Computed values

MgAl2O4 spinel [Fd-3m], -1.5% biaxial strain in the (110) plane; r2SCAN meta-GGA; energy relative to the unstrained structure: 5.951 meV atom⁻¹; mean biaxial stress (tension positive): -6.527 GPa
Ba2 F2 Fe2 O1 Se2 [I4/mmm]; DFT-LDA (remark: doubtful: it includes the strain energy of another functional's geometry); E_f: -2.07 eV/atom
O9 Pb3 Ta1 Ti2 [P-3m1]; DFT (PBEsol); E_f: -2.35 eV/atom
F6 Ge2 Ni1 [C2/m]; MS1; largest local spin magnetic moment μ_spin: 1.779 μB
Li1 Pt2 [Fd-3m]; SCAN+rVV10; V/N: 15.9 Å³ per atom [experiment: volume = 18.29 Å³/atom (diffraction)]
Ba1 I6 Sr1 Tl2 [R3]; mBEEF; calculated bandgap energy: 4.11 eV
cubic Laves phase TaBe2; DFT (PBEsol); E_f: -0.19 eV/atom
S4 Zr5 [I4/m]; DFT-LDA; calculated bandgap energy: 0.00 eV
Mn1 Ni6 Pd2 [C2/m]; r2SCAN meta-GGA; net magnetic moment μ: 0.96 μB per atom
Al1 Na1 Se2 [I4/mcm]; r2SCAN meta-GGA; G_Hill: 13.66 GPa; modulus of elasticity (Hill average): 35.92 GPa; elastic stiffness constant C11: 37.67 GPa; elastic stiffness constant C12: 33.03 GPa; elastic stiffness constant C13: 11.27 GPa
Al3 In2 Sb7 Tl2 [R3m]; r2SCAN meta-GGA; lattice constant a: 4.542 Å; c-axis lattice parameter: 78.22 Å; density: 5.601 g/cc; mean NN distance: 2.756 Å
Ni1 Pt2 Y1 [P4/mmm]; PET-OMat-S (machine-learned potential); elastic stiffness constant C44: 79.49 GPa; Poisson's ratio (Voigt–Reuss–Hill average): 0.312; speed of sound (longitudinal, polycrystalline): 4.199 km/s; vt (polycrystal): 2.193 km/s; θD from elastic constants: 286.7 K
manganese sulfate [Cmcm]; HSEsol; largest local spin magnetic moment μ_spin: 4.627 μB [experiment: ordered moment = 4.8 μB (for Mn, 4.2 K, neutron powder diffraction)]
sodium tetraselenophosphate [Pmn2_1]; DFT (PBEsol); hole effective mass (harmonic mean over directions): 1.867 mₑ
Cd1 Cu4 S4 Se4 Si2 Zn1 [P1], +0.5% uniaxial strain along [010]; DFT-LDA; calculated bandgap energy: 0.87 eV
Ir1 Ni3 Zr2 [R-3m]; PET-OMat-S (machine-learned potential); E_f: -0.57 eV/atom
Ge1 O4 Ti1 [I-4m2]; mBJ; calculated bandgap energy: 3.50 eV
Cd2 S1 Sn2 Te3 [P4/mmm], on the lattice of Pb2Sn2STe3; r2SCAN meta-GGA; R at 589 nm: 51.61 %; real part of the complex refractive index at 589 nm: 3.598; k (589 nm): 2.933; real part of the complex refractive index at 193 nm: 1.308; k (193 nm): 1.439
F6 Ir1 Na1 Rb1 [P312]; SevenNet-0 (machine-learned potential); compression modulus: 21 GPa
Au3 Sb4 Sr2 Zr1 [P-4m2]; r2SCAN meta-GGA; V/N: 26.2 Å³ per atom
Ba2 Cd2 Cu2 S5 [C2/m]; SevenNet-0 (machine-learned potential); E_f: -1.05 eV/atom
palmierite-type strontium orthovanadate, -1% biaxial strain in the (10-10) plane; DFT (PBEsol); calculated minimum direct energy gap: 3.778 eV [experiment: unstrained Sr3V2O8 (R-3m): band gap = 3.45 eV (powder, 295 K, UV-visible diffuse reflectance)]
NiO [R-3m], -0.75% uniaxial strain along [1-100]; HSE06 hybrid DFT (remark: doubtful); hole effective mass (harmonic mean over directions): 0.891 mₑ [experiment: unstrained NiO (rocksalt, Fm-3m): hole mass = 6 m_e]
As4 Nb2 Si4 Ta1 W1 [I4mm], on the lattice of TaWNb2Si4P4; r2SCAN meta-GGA; compression modulus: 226 GPa
C12H12N2Te2 [P-1], at 8 GPa; HSE06+D3(BJ); calculated minimum direct energy gap: 1.738 eV; hole effective mass (harmonic mean over directions): 0.725 mₑ
Ca1 I4 V1 [P2/m]; HSE06+D3(BJ); calculated bandgap energy: 3.62 eV
B4 Ga1 P5 [R3m]; MS0 (remark: doubtful: so small a gap may close between the k-points); calculated bandgap energy: 0.02 eV
Pb2 S3 Sn2 Te1 [Pmm2], -1.2% uniaxial strain along [100]; r2SCAN meta-GGA; energy relative to the unstrained structure: 0.731 meV atom⁻¹; uniaxial tensile stress (negative in compression): -0.655 GPa
As1 La2 N1 [P4/mmm], -1.2% uniaxial strain along [110]; PBEsol+D3; V/N: 23.2 Å³ per atom
Hg2 Mn2 S3 Te1 [Pmmm]; r2SCAN meta-GGA (remark: not the ground state); N(E) within ~0.2 eV of EF: 0.209 states/eV per atom; spin polarization near the Fermi level: 38.42 %; largest local spin magnetic moment μ_spin: 4.539 μB
C4H12Br4FeP [F-43m]; r2SCAN meta-GGA; largest local spin magnetic moment μ_spin: 3.836 μB
Mo [Im-3m]; LAK; N(E) within ~0.2 eV of EF: 0.543 states/eV per atom; mean Fermi speed: 8.118 10⁵ m/s